DFT results

| crystal | symmetry | system | theory | remark | result | experimental value |
|---|---|---|---|---|---|---|
| Br6CsLi2Sb | R-3, #148 | - | PET-MAD-S 1.6 (machine-learned potential) | - | lowest Γ-point phonon frequency excluding acoustic modes (imaginary reported as negative) 29.92 cm^-1 | - |
| Ba2MgAu | P3m1 | - | MACE-MPA-0 (machine-learned potential) | - | formation enthalpy -0.4 eV per atom | - |
| magnesium telluride | R3m, #160 | under 1 GPa | PET-OMat-S (machine-learned potential) | - | volume 34 Å^3/atom | MgTe (P63mc) at ambient pressure: volume = 33.00 Å³/atom (diffraction) |
| Cd5HgS2Te4 | P3m1, #156 | - | hybrid DFT (HSE06) | - | formation enthalpy -0.6 eV per atom | - |
| Be3CdSeTe3 | R3m, #160 | - | TM | - | m_e* 0.37 m_e | - |
| Ca2PbSrTe4 | P2/m, #10 | - | DFT-PBEsol | - | volume 33 Å^3/atom | - |
| Ba4Hg2BiAsSb2 | Pm | - | DFT (r2SCAN) | - | ρ 6.630 g/cm^3; mean distance to the closest neighbouring atom 3.089 Å; lattice constant a 8.594 Å; b lattice parameter 4.926 Å; lattice parameter c 9.164 Å; cell angle beta (conventional cell) 107.4 ° | - |
| TiCuAl | Imma | - | optB86b-vdW | - | net magnetic moment μ 0.3 μB/atom | - |
| MgO | Fm-3m | - | DFT-PBEsol | - | mean clamped-ion dielectric constant 3.246; mean long-wavelength refractive index 1.802; birefringence n_∥ − n_⊥ relative to the optic axis 0.000 | electronic permittivity = 3 (from n squared), refractive index = 1.74 (mean index) |
| AlAsC2Mo4 | P-6m2, #187 | keeping the Nb4AlC2As lattice | DFT-PBEsol | - | density of states N(E) averaged over approximately E_F ± 0.2 eV 0.660 states/eV per atom | - |
| Au3Pt | P4/mmm, #123 | - | DFT (r2SCAN) | - | lattice constant a 2.894 Å; lattice parameter c 8.078 Å; ρ 19.30 g/cm^3; mean distance to the closest neighbouring atom 2.853 Å | - |
| ruthenium monoboride | P-6m2, #187 | (11-20) biaxial strain, ε = +3.6% | DFT-PBEsol | - | density of states N(E) averaged over approximately E_F ± 0.2 eV 0.290 states/eV per atom; avg. Fermi velocity v_F 6.274 10⁵ m/s; energy relative to the unstrained structure 54.12 meV per atom; half-trace of the in-plane stress tensor (compression negative) 23.03 GPa | - |
| Ba2Ge4Ni2SbSn | Amm2, #38 | - | PET-OMat-S (machine-learned potential) | - | formation enthalpy -0.4 eV per atom | - |
| Al6NbNi4W | C2/m, #12 | - | optB86b-vdW | - | computed E_gap 0.0 eV | - |
| PtV6Zn | Pm-3, #200 | - | DFT (r2SCAN) | - | ρ 8.720 g/cm^3; mean distance to the closest neighbouring atom 2.446 Å; lattice constant a 4.759 Å; average nearest-neighbor distance at the 12-coordinate Zn site 2.662 Å | - |
| Mo4S3SeTe4 | P3m1 | +0.8% biaxial strain in the (0001) plane | rVV10 | - | energy relative to the unstrained structure 1.618 meV per atom; half-trace of the in-plane stress tensor (compression negative) 1.385 GPa | - |
| HfW2C2 | Immm | - | hybrid DFT (HSE06) | - | volume 13 Å^3/atom | - |
| Ba2Bi2Mg | Cmc2_1, #36 | - | hybrid DFT (HSE06) | - | computed E_gap 0.9 eV | - |
| Cu2HfSc3 | P4/mmm, #123 | - | hybrid DFT (HSE06) | - | volume 19 Å^3/atom | - |
| LuZr3In2 | P-3m1 | on the lattice of HfZr3In2 | HSEsol | without LO-TO splitting | highest phonon wavenumber at q = 0 (without LO–TO splitting) 217 cm^-1 | - |
| AuZn5 | P-62m | - | DFT (r2SCAN) | - | lowest Γ-point phonon frequency excluding acoustic modes (imaginary reported as negative) 86.11 cm^-1 | - |
| CaZr2TeO8 | Cmmm | - | HSEsol | - | computed direct band gap 4.507 eV; harmonic mean of the directional hole effective masses 2.059 m_e; G_H 90.98 GPa; VRH Young's modulus 236.1 GPa; Poisson's ratio (Voigt–Reuss–Hill average) 0.298; speed of sound (longitudinal, polycrystalline) 7.718 km s⁻¹ | - |
| trichloroborane | P6_3/m, #176 | under 3 GPa | HSE06+BSE | - | E_b^exc of the direct-exciton ground state 2.631 eV; lowest bright exciton energy 5.096 eV; refractive index at 589 nm including excitonic effects 1.876 | - |
| SnGe7Si4 | P1 | +1.6% biaxial strain in the (001) plane | DFT-PBEsol | - | energy relative to the unstrained structure 5.859 meV per atom; half-trace of the in-plane stress tensor (compression negative) 2.481 GPa | - |
| CoPt3Si8 | Pm-3m | - | DFT (LDA) | - | density of states N(E) averaged over approximately E_F ± 0.4 eV 0.191 states/eV per atom | - |
| Al5Ni4Ti | P4/mmm, #123 | keeping the CoNi4Al5 lattice | DFT-PBEsol | - | intrinsic resistivity at 300 K 11 micro-ohm cm | - |
| MoS4Te | P2/m, #10 | (100) biaxial strain, ε = +1% | r2SCAN+rVV10 | - | lowest Γ-point phonon frequency excluding acoustic modes (imaginary reported as negative) 82.74 cm^-1 | - |
| Se2Sr3Te | P-3m1, #164 | - | SOGGA | - | volume 32 Å^3/atom | - |
| Lu2SiGeS2 | P-4m2 | - | hybrid DFT (HSE06) | - | computed E_gap 0.0 eV | - |
| Cl6CoSn | R-3, #148 | - | DFT (r2SCAN) | - | net magnetic moment μ 0.4 μB/atom | - |
| B2LaRu2 | I4/mmm, #139 | - | hybrid DFT (HSE06) | - | formation enthalpy -0.6 eV per atom | - |
| ordered RbMg0.5Cd0.5As | P-4m2, #115 | - | PET-OMAD-S (machine-learned potential) | - | lowest Γ-point phonon frequency excluding acoustic modes (imaginary reported as negative) 68.52 cm^-1 | - |